Calculated properties

MACE-MPA-0 (machine-learned potential) run on titanium arsenide (TiAs) in P-6m2, -3% (0001) biaxial strain finished: lowest optical phonon at the zone centre (negative if imaginary) = 219.1 cm⁻¹
PBEsol+DMFT run on TiTaNb in I4mm finished: computed band gap = 0.00 eV
optPBE-vdW run on ZrHfNbN3 in P3m1, -2.25% (0001) biaxial strain finished: volume = 11.4 Å³ per atom
WC run on Mo2NbRu2Cu in P4mm finished: density of states within about 0.2 eV of the Fermi level = 1.016 states/eV per atom
PBEsol run on NbWMo3 in Cmcm (remark: doubtful: it relaxed to a cell whose proportions differ from the given one's by over 8%) finished: bulk modulus = 272 GPa
PET-MAD-S 1.6+D3(BJ) (machine-learned potential) run on Rb2Ag2TiSe4 in C222 finished: bulk modulus = 27 GPa
LDA run on Zn2SnGeAs4 in I-4 finished: volume = 23.2 Å³ per atom
PBEsol run on BaAlIn3 in I4mm, constrained to the BaMgIn3 lattice finished: resistivity at 300 K = 23.8 μΩ cm
PBEsol run on CdZn2SSe2 in Cm, +3% uniaxial deformation along [100] finished: lowest optical phonon at the zone centre (negative if imaginary) = 53.30 cm⁻¹
MS2 run on YZnGa in P63mc finished: formation energy = -0.65 eV per atom
PBEsol run on CuInS2 in R3m (remark: without LO-TO splitting) finished: highest zone-center phonon frequency = 332 cm⁻¹ [lab value: CuInS2 (I-42d): highest zone-centre phonon = 328 cm⁻¹ (infrared spectroscopy)]
r2SCAN run on CuNiSn in P42/mmc finished: lattice constant a = 4.233 Å, lattice constant c = 5.400 Å, density = 8.272 g/cm³, mean distance to the nearest neighbour = 2.510 Å